Simulation summary

DFT (r2SCAN) predicts that SrRhTeO6 (P-31c) has an avg. Bader vol. (Sr) of 17.7 Å³, an avg. Bader vol. (Rh) of 11.1 Å³, an avg. Bader vol. (Te) of 8.8 Å³ and an avg. Bader vol. (O) of 14.9 Å³. r2SCAN+U predicts that cubic SrCrF6 (Fm-3m) has an atomic volume of 19.0 Å³ per atom. In experiments on SrCrF6 (R-3m), the volume is 12.52 Å³/atom (diffraction).